DFT results

With PBE, we obtain for LaCu2PS2 [I4/mmm] a mean density of states in a window of roughly ±0.2 eV centred on EF of 1.325 states/eV per atom. Calculations on tantalum titanium vanadium carbide (Ta2TiVC4) [P2/m] (+2% equibiaxial strain in (010)) with PBEsol yield a cell parameter a of 5.396 angstrom, a b of 3.044 angstrom, a lattice constant c of 5.439 angstrom, a density of 10.04 g cm⁻³, an average nearest-neighbor distance of 2.168 angstrom and a shortest Ta nearest-neighbour distance of 2.197 angstrom. Calculations on indium gallium scandium nitride (InGa5Sc2N8) [P-42m] (uniaxial [001] strain of +1%) with PBEsol yield a ΔE vs. the undeformed cell of 0.450 meV per atom and a σ_uniaxial (tensile > 0) of 1.239 GPa. Calculations on LaPbAlTiO6 [F-43m] (+2% uniaxial strain along [001]) with MACE-MPA-0+D3(BJ) (machine-learned potential) yield a cell volume per atom of 11.7 Å³ per atom. Calculations on tin carbide (SnC7) [R3] with GFN1-xTB (tight binding) yield a cell volume per atom of 7.1 Å³ per atom. With PBE, we obtain for the Mg-Al compound MgAl [R-3m] a mean density of states in a window of roughly ±0.2 eV centred on EF of 0.415 states/eV per atom, a Fermi-surface average of vF of 11.81 10⁵ m/s, an arithmetic mean of the Voigt and Reuss shear moduli of 27.60 GPa, a Young's modulus (Voigt–Reuss–Hill average) of 70.53 GPa, an elastic constant C11 of 81.57 GPa and an elastic constant C12 of 32.31 GPa. Measurements on AlN (F-43m) find a highest zone-centre phonon of 646 cm⁻¹ (film, infrared spectroscopic ellipsometry). With PBE, we obtain for zinc-blende AlN (remark: without LO-TO splitting) an ω_max(Γ) of 636 cm⁻¹. With LDA, we obtain for zirconium indium nitride (Zr2InN2) [I4/mmm] (under an applied pressure of 2 GPa) a cell volume per atom of 15.5 Å³ per atom. In experiments on LiCoPO4 (Pnma), a = 10.2, b = 5.92, c = 4.7 Å (on the paper's own axes). With PBE, we obtain for LiCoPO4 [Pnma] (+3% uniaxial strain along [010]) a cell parameter a of 9.063 angstrom, a b of 6.534 angstrom, a lattice constant c of 4.886 angstrom, a density of 3.693 g cm⁻³, an average nearest-neighbor distance of 1.687 angstrom and a shortest Co nearest-neighbour distance of 1.985 angstrom. As measured, Cs2SnCl6 (Fm-3m) has a volume of 30.77 Å³/atom (diffraction). With TPSS, we obtain for vacancy-ordered double perovskite Cs2SnCl6 [Fm-3m] a cell volume per atom of 35.3 Å³ per atom. With PBE, we obtain for PdNi3Sn2Si2 [Pm] a mean density of states in a window of roughly ±0.2 eV centred on EF of 0.500 states/eV per atom. Calculations on indium gallium aluminum oxide (InGa2AlO6) [Cm] (uniaxial [100] strain of -3%) with PBE yield a conduction-band effective mass of 0.25 m₀. Calculations on a nanosheet of niobium sulfide (NbS2) (biaxially strained in plane by -3%) with PBEsol yield an average nearest-neighbor distance of 2.446 angstrom, a thickness t measured between outermost atomic centres of 3.174 angstrom, a shortest Nb nearest-neighbour distance of 2.446 angstrom and a distance from niobium to the furthest atom in its first coordination sphere of 2.446 angstrom. With r2SCAN+rVV10, we obtain for Hf3CN2 [Cmmm] (remark: doubtful: it includes the strain energy of another functional's geometry) a formation energy of -1.84 eV atom⁻¹. In the lab, unstrained InVO4 (Cmcm) shows a volume of 13.53 Å³/atom (diffraction). Calculations on indium vanadium oxide (InVO4) [I41/a] (uniaxial [110] strain of -0.75%) with PBEsol yield a cell volume per atom of 10.9 Å³ per atom. Calculations on a nanosheet of ordered MoSe1.5S0.5 with PBE yield an average two-dimensional elastic modulus E2D of 109.0 N/m. Calculations on NbRu2Mn [Fm-3m] with PBE yield a net magnetic moment μ of 1.03 μ_B/atom. With PBE, we obtain for the Tl-In compound TlIn [P4/mmm] a density of 9.154 g cm⁻³ and an average nearest-neighbor distance of 3.369 angstrom. With PBE, we obtain for hafnium iron germanide (Hf3Fe2Ge3) [Cmcm] a largest local magnetic moment (spin contribution) of 0.000 Bohr magnetons. With PBEsol, we obtain for SrLaFeTiO6 [F-43m] (same cell size and shape as BaLaFeTiO6) a mean density of states in a window of roughly ±0.2 eV centred on EF of 0.407 states/eV per atom, a spin polarisation in the vicinity of the Fermi level of -99.90 % and a largest local magnetic moment (spin contribution) of 0.941 Bohr magnetons. With SevenNet-0+D3(BJ) (machine-learned potential), we obtain for ordered Ga0.75Al0.25N [P-43m] (uniaxial [111] strain of -1%) a cell volume per atom of 11.2 Å³ per atom. Calculations on lead cadmium sulfide (PbCdS2) [Pmn21] with PBE yield a formation energy of -0.53 eV atom⁻¹. Experiment gives WTe2 (Pmn21) a Young's modulus of 149.1 GPa (monolayer). Calculations on 2H-WTe2 [P63/mmc] with rev-vdW-DF2 yield an arithmetic mean of the Voigt and Reuss shear moduli of 33.20 GPa, a Young's modulus (Voigt–Reuss–Hill average) of 78.19 GPa, an elastic constant C11 of 133.9 GPa, an elastic constant C12 of 25.87 GPa and an elastic constant C13 of 11.71 GPa. Experiment gives SrRuO3 (orthorhombic) a saturation moment per atom of 0.28 μB (low temperature). With LDA, we obtain for cubic perovskite SrRuO3 (remark: doubtful) a net magnetic moment μ of 0.21 μ_B/atom. Experimentally, Sr2ZnTeO6 (C2/m) has b = 5.62 Å (room-temperature powder XRD, on the paper's own axes). With PBEsol, we obtain for Sr2ZnTeO6 [C2/m] a cell parameter a of 9.679 angstrom, a b of 5.592 angstrom, a lattice constant c of 5.665 angstrom, a density of 6.181 g cm⁻³, an average nearest-neighbor distance of 2.058 angstrom and a cell angle beta (conventional cell) of 125.6 degrees. With PBE+D3(BJ), we obtain for Sb5AsSe3Te3 [P3m1] a formation energy of -0.12 eV atom⁻¹. With LDA, we obtain for PbSi3C2Ge2 [P3m1] (under an applied pressure of 6 GPa) (remark: doubtful: the k-mesh, or the interpolation on it, may be too coarse) a mean density of states in a window of roughly ±0.2 eV centred on EF of 0.175 states/eV per atom. In experiments on unstrained GaP0.5As0.5 (alloy, F-43m), the band gap is 2.0 eV (300 K). With GW (G0W0@PBE), we obtain for ordered GaP0.5As0.5 [P-4m2] ((100)-plane biaxial strain: +1%, cell clamped out of plane) a calculated bandgap energy of 1.68 eV. Calculations on Ta3SbS10 [P4mm] with PBEsol yield a mean density of states in a window of roughly ±0.4 eV centred on EF of 0.292 states/eV per atom. With PBE+D3(BJ), we obtain for In3SbSe3Te3 [Pm] (same cell size and shape as Bi3SbSe3Te3) a lowest zone-center optical phonon frequency (negative if imaginary) of 19.30 cm⁻¹. With HSE06@PBE, we obtain for ordered Ge0.25Si0.75O2 [C2/m] (+2.4% equibiaxial strain in (001)) a calculated smallest valence-to-conduction band gap at the same k-point of 5.304 eV. Calculations on low cristobalite (SiO2) (uniaxial [110] strain of -1%) with PBE yield a mean ε_trans of 0.019 %.